crystal	symmetry	case	theory	remark	result	expt.
ordered Ge₀.₅Si₂.₅N₄	#6	+1% strain applied along the [010] axis	PET-OMAD-S (machine-learned potential)	-	E_strained − E_unstrained 1.417 meV atom⁻¹; uniaxial stress (tension positive) 4.211 GPa	-
wurtzite GaN	-	+2% [11̄00] uniaxial strain, lateral dimensions fixed	Stillinger-Weber (force field)	-	E_strained − E_unstrained 5.021 meV atom⁻¹; uniaxial stress (tension positive) 6.997 GPa	-
SiO₂	#227	+2.4% [111] uniaxial strain, lateral dimensions fixed	DFT-PBE	-	E_strained − E_unstrained 7.221 meV atom⁻¹; uniaxial stress (tension positive) 5.902 GPa	-
Mg2SbS2	P63/mmc	-	PET-OMAD-S (machine-learned potential)	doubtful: it includes the strain energy of another functional's geometry	formation enthalpy -0.53 eV per atom	-
CrTaTe₄	#65	-	DFT-PBEsol	-	calculated Eg 0.00 eV	-
TiPt₂NiSi₄	#6	biaxially strained by +2.4% in the (010) plane	DFT-PBE	-	unit-cell edge length a 5.659 Å; lattice parameter b 3.379 Å; cell length c 6.284 Å; calculated density 8.417 g cm⁻³; nearest-neighbor distance averaged over all atoms 2.435 Å; shortest center-to-vertex distance in the Ni coordination polyhedron 2.380 Å	-
tetragonal WSi2	I4/mmm	-2.25% uniaxial strain along [100], other dimensions held	rSCAN	-	density of states within about 0.2 eV of the Fermi energy 0.073 states/eV per atom; E_strained − E_unstrained 9.967 meV atom⁻¹; uniaxial stress (tension positive) -10.96 GPa	-
HfZr₂TiO₈	#6	biaxially strained by -3% in the (001) plane	SevenNet-l3i5+D3(BJ) (machine-learned potential)	-	V/N 19.3 Å³ per atom	-
SbTaAs₂F₂	#187	-	rev-vdW-DF2	-	density of states within about 0.2 eV of the Fermi energy 0.281 states/eV per atom	-
Sr₂GaVO₆	#225	-	PET-OMat-S+D3(BJ) (machine-learned potential)	-	V/N 11.6 Å³ per atom	-
A15 Nb3Al	Pm-3n	-3% biaxial strain in the (001) plane	CHGNet 0.3.0 (machine-learned potential)	-	V/N 17.2 Å³ per atom	-
TiMg	#166	-	EAM (force field)	-	V/N 19.6 Å³ per atom	-
TiV₃O₈	#47	-	DFT-PBEsol	-	total magnetic moment per atom 0.25 Bohr magnetons per atom	-
WGeSi	#107	biaxially strained by -0.75% in the (001) plane	LAK	-	density of states within about 0.2 eV of the Fermi energy 0.085 states/eV per atom; E_strained − E_unstrained 2.538 meV atom⁻¹; average in-plane stress (tensile positive) -3.710 GPa	-
ordered Sn₀.₅Ge₂.₅N₄	#6	[001]–[010] shear strain: +1.8%	PET-OMAD-S (machine-learned potential)	-	E_strained − E_unstrained 0.656 meV atom⁻¹; shear stress 0.953 GPa	-
RbV₄O₈	#8	-	DFT-r2SCAN	-	total magnetic moment per atom 0.39 Bohr magnetons per atom	-
MgAgP	Pnma	+3% biaxial strain in the (001) plane	revPBE+D3	-	E_strained − E_unstrained 11.23 meV atom⁻¹; average in-plane stress (tensile positive) 3.331 GPa	-
Ba2ZnTeO6	Fm-3m	-	MACE-MPA-0 (machine-learned potential)	without LO-TO splitting	top zone-centre optical mode 642 cm^-1	-
A7 Sb	-	biaxially strained by +1% in the (0001) plane	CHGNet 0.3.0 (machine-learned potential)	-	V/N 30.4 Å³ per atom	unstrained Sb (R-3m): volume = 30.20 Å³/atom (diffraction)
PbSi₇C₈	#160	-	rSCAN	-	calculated Eg 0.19 eV	-
Bi₂O₂Te	#139	-	DFT (LDA)	-	V/N 19.4 Å³ per atom	-
Be₂TaVC₂	#187	ε_biax = +1.5% in the (101̄0) plane, all other strains zero	DFT-PBEsol	-	nearest-neighbor distance averaged over all atoms 1.973 Å; shortest center-to-vertex distance in the V coordination polyhedron 2.314 Å; maximum distance from V to its first-shell neighbors 2.405 Å	-
BaLa₂TiO₆	#155	4 GPa	DFT-r2SCAN	-	V/N 16.9 Å³ per atom	-
GeTi₃O₈	#47	-	DFT-PBEsol	-	calculated Eg 1.39 eV	-
GaAlO₃	#8	ε_biax = +1% in the (001) plane, all other strains zero	PBE+D3(BJ)	-	electron band mass 0.30 m₀	-
ReVS₂Se₂	#187	-	r2SCAN+rVV10	-	density of states within about 0.2 eV of the Fermi energy 0.426 states/eV per atom; spin polarization P close to the Fermi level -7.66 %; maximum local spin moment 0.959 μ_B	-
ordered WGe₀.₆Si₁.₄	#42	biaxially strained by +2.25% in the (001) plane	DFT-PBE	-	V/N 14.7 Å³ per atom	-
Pd2NiSi6	I4/mmm	-	DFT-r2SCAN	-	V/N 15.0 Å³ per atom	-
MgPbTi₂O₆	#107	-	MACE-MPA-0 (machine-learned potential)	-	minimum optical phonon frequency ω_min at the Γ point (imaginary modes negative) -39.08 cm^-1	-
CdTiCl₆	#166	-	rev-vdW-DF2	-	calculated lowest direct bandgap 1.895 eV	-
Hf₂Ti₂MoN₅	#160	-	DFT-PBE	-	calculated Eg 0.00 eV	-
ordered Ga₀.₅Al₀.₅N	#5	-	HSE06@PBE	-	calculated lowest direct bandgap 3.427 eV	-